r2SCAN+rVV10 run on GdAsTe (Pnma, #62) finished: volume = 25.6 Å³/atom; vs lab value: volume 25.32 Å³/atom (153 K, diffraction)
r2SCAN meta-GGA run on Pt₂AuZn₂ (P4/mbm, #127) finished: Im ε_inter at ħω = 3 eV = 9.1, Im ε_inter at ħω = 5 eV = 6.3
r2SCAN meta-GGA run on Ti₄Ge₂CO (P3̄m1, #164) finished: titanium 3d occupation number per atom = 2.9, centre of gravity of the occupied Ti 3d states with respect to the Fermi energy = -2.59 eV, germanium 4s occupation number per atom = 1.5, centre of gravity of the occupied Ge 4s states with respect to the Fermi energy = -9.05 eV, germanium 4p occupation number per atom = 2.8, centre of gravity of the occupied Ge 4p states with respect to the Fermi energy = -3.66 eV
HSE06 hybrid DFT run on SrSn₂As₂ (R3̄m, #166) finished: computed electronic band gap = 0.00 eV
r2SCAN meta-GGA run on YNiGa₃ (I4̄m2, #119) finished: absorption cross section per unit volume of a small sphere in water from 400 to 700 nm = 14 μm²/μm³, absorption cross section per unit volume of a small sphere in water from 700 to 1350 nm = 7.2 μm²/μm³
r2SCAN meta-GGA run on Mn(BH₄)₂ (I4₁/acd, #142) finished: electron band mass = 2.90 mₑ
r2SCAN meta-GGA run on Sc₃Rh₄In (R3̄m, #166) finished: compression modulus = 157 GPa
r2SCAN meta-GGA run on Sc₂GaSb (Cmcm, #63) finished: elastic tensor component C11 = 130 GPa, elastic tensor component C12 = 30.8 GPa, elastic tensor component C13 = 57.6 GPa, elastic tensor component C22 = 151 GPa, elastic tensor component C23 = 27.6 GPa, elastic tensor component C33 = 127 GPa